GaFrO2 (I-42d, No. 122), biaxially strained by -2.4% in the (001) plane by PET-MAD-S 1.6 (machine-learned potential) -> volume 18.6 Å³/atom
V3Te (Pm-3n, No. 223) by r²SCAN -> volume 14.6 Å³/atom
InGa3Te2Se2 (R3m), -1% biaxial strain in the (0001) plane by r2SCAN+D3(BJ) -> volume 28.2 Å³/atom
niobium, biaxially strained by -1% in the (001) plane by SG4 -> volume 17.3 Å³/atom; vs measured: unstrained Nb (Im-3m): volume 18.56 Å³/atom (diffraction)
AcF2I (P-3m1, No. 164), -0.8% [1-100] uniaxial strain by r2SCAN+rVV10 -> volume 23.9 Å³/atom
trinickel silicide (I4/mmm, No. 139) by r2SCAN-L -> volume 10.6 Å³/atom
V2WTaC4 (P2/m, No. 10) by optB88-vdW -> volume 10.0 Å³/atom
Sn2HgPb3S6 (C2/m, No. 12) by SevenNet-l3i5 (machine-learned potential) -> volume 27.5 Å³/atom